Calculated properties

When C$_{20}$F$_5$O$_2$Sb$_3$ (P-1) is calculated with r2SCAN+rVV10, the bulk modulus is 82 GPa.

We ran DFT-r2SCAN on B$_4$GeTiV$_2$ (P-6m2) and found that its bulk modulus is 232 GPa.

When B$_9$Ba$_3$InO$_{18}$ (P6$_3$/m) is calculated with r2SCAN+rVV10, the bulk modulus is 69 GPa.

We ran DFT-r2SCAN on vanadium disilicide (I4/mmm) and found that its bulk modulus is 187 GPa. In the lab, VSi2 (P6222) shows a bulk modulus of 167.2 GPa (single crystal, Hill average of measured single-crystal elastic constants).

When B$_2$Be$_2$HfNb (P6$_3$/mmc) is calculated with DFT-r2SCAN, the bulk modulus is 210 GPa.

We ran DFT-r2SCAN on Al$_5$CoMg (P4/mmm) and found that its bulk modulus is 97 GPa.

When ScRhF6 (R-3) is calculated with DFT-r2SCAN, the bulk modulus is 27 GPa.

We ran DFT-r2SCAN on Al$_2$Ga$_4$Ti$_3$Zn (Cmmm) and found that its bulk modulus is 117 GPa.

When In$_2$Os$_8$P (P4/mmm) is calculated with DFT-r2SCAN, the bulk modulus is 267 GPa.

We ran r2SCAN+rVV10 on Ag$_2$C$_6$Se$_5$Sr$_4$ (P321) and found that its bulk modulus is 68 GPa.

We ran DFT-r2SCAN on LaPtSn (I4$_1$md) and found that its bulk modulus is 92 GPa.

When Gd$_2$Pt$_2$Zr (R-3) is calculated with DFT-r2SCAN, the bulk modulus is 91 GPa.

When Mo$_2$PV (P4$_2$/mmc) is calculated with DFT-r2SCAN, the bulk modulus is 255 GPa.

When ScPt4AuGe (P4/mmm) is calculated with DFT-r2SCAN, the bulk modulus is 196 GPa.

We ran r2SCAN+rVV10 on Ag$_2$Cd$_4$PdPt (P4/mmm) and found that its bulk modulus is 115 GPa.

When cobalt oxyhydroxide (R3m) is calculated with DFT-r2SCAN, the bulk modulus is 151 GPa.

When ordered Hf$_{0.75}$Zr$_{0.25}$O$_2$ (Pm) is calculated with DFT-r2SCAN, the bulk modulus is 248 GPa.

When BePTi (P4/nmm) is calculated with DFT-r2SCAN, the bulk modulus is 144 GPa.

We ran r2SCAN+rVV10 on Cs$_2$PtXe (Fm-3m) and found that its bulk modulus is 18 GPa.

When BNaNiO$_3$ (P2$_1$3) is calculated with r2SCAN+U, the bulk modulus is 66 GPa.

When Zr2CN (P4/mmm) (no spin) is calculated with DFT-r2SCAN, the bulk modulus is 249 GPa.

When Ca2Be2AsP3 (Pm) is calculated with DFT-r2SCAN, the bulk modulus is 68 GPa.

When ordered CoAs$_{0.25}$P$_{0.75}$ (Pm) is calculated with DFT-r2SCAN, the bulk modulus is 187 GPa.

We ran DFT-PBE on MnSSb (P2$_1$/c) and found that its bulk modulus is 101 GPa.